With r2SCAN, we obtain for Zr₂SiGe (Pmn2₁, #31) a mean distance from Ge to its 9 nearest neighbours of 2.759 Å.
Calculations on WMoS₄ (P6̄m2, #187) (+3% biaxial strain parallel to (0001)) with r2SCAN+D3(BJ) yield a lattice constant a of 3.264 Å, a lattice constant c of 12.23 Å, a density of 6.006 g/cm³, a mean distance to the nearest neighbour of 2.426 Å, a shortest distance from S to its first shell of neighbours of 2.424 Å and a longest distance from S to its first shell of neighbours of 2.427 Å.
Calculations on CaLaZn (I4mm, #107) with SevenNet-l3i5 (machine-learned potential) yield a shear modulus (Hill average) of 10.04 GPa, a Young's modulus (Hill average) of 26.18 GPa, an elastic constant C11 of 43.19 GPa, an elastic constant C12 of 20.53 GPa, an elastic constant C13 of 18.17 GPa and an elastic constant C33 of 20.24 GPa.
Calculations on Ta₂V₂WRu (P4mm, #99) with PET-OMat-S (machine-learned potential) yield a volume of 15 Å³/atom.
With PET-OMat-S (machine-learned potential), we obtain for Si₃Ge₂Sn (I4̄m2, #119) an elastic constant C44 of 49.43 GPa, a Poisson's ratio (Hill average) of 0.244, a Vickers hardness (empirical estimate) of 6.034 GPa, a longitudinal speed of sound in a polycrystal of 5.386 km/s, a transverse speed of sound in a polycrystal of 3.136 km/s and an elastic Debye temperature of 360.5 K.
With HISS+SOC, we obtain for Ga2BAs2Sb (Imm2) a calculated band gap of 1.5 eV.
Calculations on HfSe2 (Pca21) with LDA yield an energy of formation of -1.2 eV/atom.
With PBEsol, we obtain for Gd2La2ON3 (Pm) a density of states within about 0.2 eV of the Fermi level of 0.208 states/eV per atom, a spin polarisation near the Fermi level of -14.77 % and a largest spin moment on one atom of 6.892 μB.
With MACE-MPA-0 (machine-learned potential), we obtain for TiRh2In (Fm-3m) a volume of 16 Å³/atom.
With r2SCAN, we obtain for half-Heusler TaFeSb (F4̄3m, #216) (+0.8% biaxial strain parallel to (111)) a volume of 17 Å³/atom.
Calculations on MnCo2CuN (P4/mmm) with r2SCAN yield a lattice constant a of 3.727 Å, a lattice constant c of 3.889 Å, a density of 7.695 g/cm³ and a mean distance to the nearest neighbour of 2.034 Å.
With r2SCAN, we obtain for K₂PdS₂ (Cmc2₁, #36) a highest zone-centre vibration of the computed cell of 324.1 cm⁻¹.
Calculations on InGa3Se4I4 (P1) with rVV10 yield an energy of formation of -0.7 eV/atom.
With HSE03, we obtain for Zr2AlC (C2/m) a calculated band gap of 0.0 eV.
Calculations on LiFeBr₄ (Cmmm, #65) with LDA yield a calculated band gap of 0.0 eV.
Calculations on KCaBr₃ (Cmcm, #63) (-2.25% biaxial strain parallel to (001)) with HSE06 yield a lowest optical phonon at the zone centre (negative if imaginary) of 39.63 cm⁻¹.
Calculations on Ga₂AlSb₃ (P6₃mc, #186) with r2SCAN yield a calculated smallest direct gap of 0.589 eV.
Calculations on Ta3W5 (Im-3m) with EAM (force field) (remark: without LO-TO splitting) yield a top optical phonon of 213 cm-1.
With r2SCAN, we obtain for Na₄PdPtSe₄ (Cm, #8) a hole mass (harmonic mean over directions) of 1.145 m_e, a highest zone-centre vibration of the computed cell of 235.4 cm⁻¹ and an energy of mixing from Na2PtSe2 and Na2PdSe2 in the Cmc21 structure of 0.034 meV/atom.
Calculations on PSeBr (R3m, #160) with DD-r2SCANH yield a calculated band gap of 1.2 eV.
With TM, we obtain for Mg₂Zn₃Se₅ (I4̄m2, #119) a hole mass (harmonic mean over directions) of 0.378 m_e.
When unstrained AgAlS2 (P3m1) is measured, the volume is 18.14 Å³/atom (diffraction). With PET-MAD-S 1.6 (machine-learned potential), we obtain for AgAlS₂ (P3m1, #156) (-3% biaxial strain parallel to (0001)) a volume of 18 Å³/atom.
With SevenNet-0 (machine-learned potential), we obtain for CdBe₃S₄ (R3m, #160) (0.5 GPa) a volume of 17 Å³/atom.
Calculations on W2MoS5Te (Cm) with MS1 (remark: doubtful: it includes the strain energy of another functional's geometry) yield an energy of formation of -0.7 eV/atom.